Q: What does r²SCAN+D3(BJ) give for CdSnO2 (space group P4/nmm) (at 0.5 GPa)?
A: The calculated energy band gap is 1.04 eV.

Task: estimate the r2SCAN result for lithium niobite (LiNbO2) ((11-20)-plane biaxial strain: -2%).
Answer: calculated energy band gap 1.67 eV

Q: What does PBE0@PBE give for monoclinic W4SeS7 (space group Cm)?
A: The calculated energy band gap is 2.11 eV.

Task: estimate the PBE+D2 result for monoclinic AlIn3N2As2 (space group Pm).
Answer: calculated energy band gap 0.00 eV

Task: estimate the r2SCAN result for wurtzite BP (space group P63mc).
Answer: calculated energy band gap 1.17 eV
Measurements on BP (zinc blende, F-43m) find a band gap of 2.0 eV.

Q: What does HSEsol give for orthorhombic SrTiO3 (space group Amm2) ((010)-plane biaxial strain: +1%)?
A: The calculated energy band gap is 3.44 eV.
Experimentally, unstrained SrTiO3 (cubic perovskite, Pm-3m) has a band gap of 3.2 eV.

Task: estimate the GW (G0W0 from PBE) result for GaSb (uniaxial [001] strain of -0.8%).
Answer: calculated energy band gap 0.96 eV
In experiments on unstrained GaSb (zincblende, F-43m), the band gap is 0.81 eV (4 K).

Task: estimate the GW (G0W0 from PBE) result for trigonal Li2ZrN2 (space group P-3m1) (uniaxial [11-20] strain of -1.5%).
Answer: calculated energy band gap 2.47 eV

Q: What does PBEsol give for Ga2AlAs3 (space group Imm2) (+1% biaxial strain in the (001) plane)?
A: The calculated energy band gap is 0.75 eV.

Q: What does HSEsol give for orthorhombic Cd2Zn3Se4Te (space group Imm2) (+3% (001) biaxial strain, out-of-plane dimension fixed)?
A: The calculated energy band gap is 1.14 eV.

Q: What does HSE06 give for zinc-blende CdTe (space group F-43m) (on the lattice of HgTe)?
A: The calculated energy band gap is 1.43 eV.
When unstrained CdTe (F-43m) is measured, the band gap is 1.49 eV (300 K).

Q: What does HSE06+D3(BJ) give for tetragonal Hg6S5Se (space group P-4m2)?
A: The calculated energy band gap is 0.30 eV.